SrLaO4 (Cm) / WC (remark: doubtful: the average over energy may be far from the value at the Fermi level itself, and can even change the other way) / mean density of states in a window of roughly ±0.2 eV centred on E_F 1.145 states/eV per atom
MnRuNiAl (F-43m), under uniaxial strain of +2.25% in the [001] direction, other dimensions fixed / hybrid DFT (HSE06) / mean density of states in a window of roughly ±0.2 eV centred on E_F 0.356 states/eV per atom / spin polarization near the Fermi level 24.31 % / maximum atom-resolved spin moment 4.023 Bohr magnetons / energy difference ΔE with respect to the unstrained lattice 5.223 meV atom⁻¹ / stress along the uniaxial loading direction (positive for tension) 5.601 GPa
A15 Ta3Sn, -1.5% [111] uniaxial strain / TPSS / mean density of states in a window of roughly ±0.2 eV centred on E_F 1.124 states/eV per atom
Ti3Ru (P4/mmm) / DFT (PBEsol) / mean density of states in a window of roughly ±0.2 eV centred on E_F 1.256 states/eV per atom / average v_F 2.888 10⁵ m/s / isotropically averaged Drude plasma energy 4.692 eV / in-plane Drude plasma frequency 5.002 eV / c-axis Drude plasma frequency 4.001 eV / direction-averaged ρλ 7.943 10⁻¹⁶ Ω m²
ScZnIn2 (P4/mmm) / DFT (r2SCAN) / mean density of states in a window of roughly ±0.2 eV centred on E_F 0.312 states/eV per atom / average v_F 8.230 10⁵ m/s / isotropically averaged Drude plasma energy 5.402 eV / in-plane Drude plasma frequency 5.401 eV / c-axis Drude plasma frequency 5.404 eV / direction-averaged ρλ 15.30 10⁻¹⁶ Ω m²
BaAg2Sn2 (I4/mmm), ε_biax = +1.5% in the (100) plane / DFT (PBEsol) / mean density of states in a window of roughly ±0.2 eV centred on E_F 0.373 states/eV per atom / energy difference ΔE with respect to the unstrained lattice 4.207 meV atom⁻¹ / direction-averaged in-plane stress σ_ip (positive for tension) 1.683 GPa
MnCu4In (F-43m), +3% uniaxial strain along [110] / hybrid DFT (HSE06) / mean density of states in a window of roughly ±0.2 eV centred on E_F 0.305 states/eV per atom / spin polarization near the Fermi level 15.11 % / maximum atom-resolved spin moment 4.579 Bohr magnetons / energy difference ΔE with respect to the unstrained lattice 5.213 meV atom⁻¹ / stress along the uniaxial loading direction (positive for tension) 3.466 GPa [experiment: unstrained MnCu4In (P63mc): ordered moment 4.5 μB (for Mn, at 22 K, by neutron diffraction)]
Au3Al (P-6m2) / hybrid DFT (HSE06) / mean density of states in a window of roughly ±0.2 eV centred on E_F 0.195 states/eV per atom / average v_F 10.18 10⁵ m/s